[r²SCAN] La3Rh2Ge4 (C2/m) (remark: metallic, and in good metals electrons carry most of the heat): K/μ = 2.61, compressional wave velocity = 4.22 km s⁻¹, S-wave velocity VS = 2.13 km s⁻¹, average speed of sound = 2.38 km s⁻¹, Debye temperature = 250 K, glass limit of κ_lat = 0.58 W m⁻¹ K⁻¹
[r2SCAN+U] O6 Sb1 Sc1 V1 (C2/c, monoclinic): K/μ = 1.98, compressional wave velocity = 7.61 km s⁻¹, S-wave velocity VS = 4.18 km s⁻¹, average speed of sound = 4.66 km s⁻¹, Debye temperature = 618 K, glass limit of κ_lat = 1.8 W m⁻¹ K⁻¹
[r²SCAN] O7 P2 Pt1 Sr1 (Imma, orthorhombic): K/μ = 2.20, compressional wave velocity = 4.80 km s⁻¹, S-wave velocity VS = 2.55 km s⁻¹, average speed of sound = 2.85 km s⁻¹, Debye temperature = 355 K, glass limit of κ_lat = 0.96 W m⁻¹ K⁻¹
[r²SCAN] Ca1 La2 Ni1 Sr1 (P4/mmm, tetragonal) (remark: metallic, and in good metals electrons carry most of the heat): K/μ = 2.18, compressional wave velocity = 3.37 km s⁻¹, S-wave velocity VS = 1.80 km s⁻¹, average speed of sound = 2.01 km s⁻¹, Debye temperature = 180 K, glass limit of κ_lat = 0.35 W m⁻¹ K⁻¹
[r²SCAN] Co1 Cu1 Mn1 Zn1 (F-43m, cubic) (remark: metallic, and in good metals electrons carry most of the heat): K/μ = 2.11, compressional wave velocity = 5.30 km s⁻¹, S-wave velocity VS = 2.85 km s⁻¹, average speed of sound = 3.19 km s⁻¹, Debye temperature = 411 K, glass limit of κ_lat = 1.1 W m⁻¹ K⁻¹
[r²SCAN] type-I clathrate Ba4Au3Si20 (remark: metallic, and in good metals electrons carry most of the heat): K/μ = 1.92, compressional wave velocity = 5.41 km s⁻¹, S-wave velocity VS = 3.00 km s⁻¹, average speed of sound = 3.34 km s⁻¹, Debye temperature = 359 K, glass limit of κ_lat = 0.83 W m⁻¹ K⁻¹
[r²SCAN] Ag2 Ba1 In4 Pd1 (R-3m, rhombohedral) (remark: metallic, and in good metals electrons carry most of the heat): K/μ = 2.66, compressional wave velocity = 3.27 km s⁻¹, S-wave velocity VS = 1.64 km s⁻¹, average speed of sound = 1.84 km s⁻¹, Debye temperature = 188 K, glass limit of κ_lat = 0.43 W m⁻¹ K⁻¹
[r2SCAN+rVV10] 3R-WSe2 (R3m, rhombohedral): K/μ = 1.42, compressional wave velocity = 3.30 km s⁻¹, S-wave velocity VS = 1.99 km s⁻¹, average speed of sound = 2.20 km s⁻¹, Debye temperature = 239 K, glass limit of κ_lat = 0.54 W m⁻¹ K⁻¹ [observed: WSe2 (P63/mmc): Debye temperature 235 K (polycrystal, calorimetric, relaxation calorimetry)]
[r²SCAN] Ag2 In1 Rh1 Sc4 (R-3m, rhombohedral) (remark: metallic, and in good metals electrons carry most of the heat): K/μ = 2.74, compressional wave velocity = 4.67 km s⁻¹, S-wave velocity VS = 2.31 km s⁻¹, average speed of sound = 2.59 km s⁻¹, Debye temperature = 286 K, glass limit of κ_lat = 0.71 W m⁻¹ K⁻¹
[r2SCAN+rVV10] InGeTe3 (R-3): K/μ = 1.76, compressional wave velocity = 2.81 km s⁻¹, S-wave velocity VS = 1.60 km s⁻¹, average speed of sound = 1.77 km s⁻¹, Debye temperature = 167 K, glass limit of κ_lat = 0.33 W m⁻¹ K⁻¹ [observed: longitudinal speed of sound 2.573 km/s (polycrystal), transverse speed of sound 1.709 km/s (polycrystal), mean speed of sound 1.615 km/s (polycrystal, Debye average of longitudinal and transverse speeds)]
[r²SCAN] Ag1 Al7 Sr2 (P4mm, tetragonal) (remark: metallic, and in good metals electrons carry most of the heat): K/μ = 1.51, compressional wave velocity = 5.71 km s⁻¹, S-wave velocity VS = 3.39 km s⁻¹, average speed of sound = 3.75 km s⁻¹, Debye temperature = 400 K, glass limit of κ_lat = 0.89 W m⁻¹ K⁻¹
[r²SCAN] ordered Zr0.5Ti0.5Co2 (F-43m, cubic) (remark: metallic, and in good metals electrons carry most of the heat): K/μ = 2.25, compressional wave velocity = 5.88 km s⁻¹, S-wave velocity VS = 3.11 km s⁻¹, average speed of sound = 3.47 km s⁻¹, Debye temperature = 437 K, glass limit of κ_lat = 1.2 W m⁻¹ K⁻¹